DFT results

compound, space group, case, functional, volume per atom [Å3/atom], experiment
marcasite-type OsP2, "Pnnm, orthorhombic", -0.8% uniaxial strain parallel to [010], r2SCAN, 14.7, unstrained OsP2 (Pnnm): volume = 14.64 Å³/atom (diffraction)
Sn6SiO8, P63mc, -, SevenNet-l3i5 (machine-learned potential), 19.1, volume = 18.77 Å³/atom (diffraction)
indium nitride InN, -, -, PBE, 16.1, volume = 15.39 Å³/atom (diffraction)
titanium tungsten oxide TiWO5, "Amm2, orthorhombic", +2.4% biaxial strain parallel to (010), PBEsol+U, 13.4, -
GeSiCSn, R3m, -1% uniaxial strain along [0001], PBEsol, 18.3, -
magnesium bromide MgBr2, "P4_2/mnm, tetragonal", -, PBEsol+D3(BJ)-ATM, 25.4, -
lanthanum scandium aluminum oxide La2ScAlO6, "I4/m, tetragonal", under 4 GPa, r2SCAN, 11.8, -
ordered Mg0.5Zn0.5O, "R3m, rhombohedral", under 12 GPa, PBE, 11.3, -